First-principles data

Compound & Space group & System & Method & Calculated smallest direct gap [eV] & observed \\
\hline
α-GeSe & Pnma & sheet, 4 layers & PBE0@PBE & 1.976 & GeSe (Pnma): smallest direct gap 1.52 eV (nanostructure, 4 layers, diffuse reflectance) \\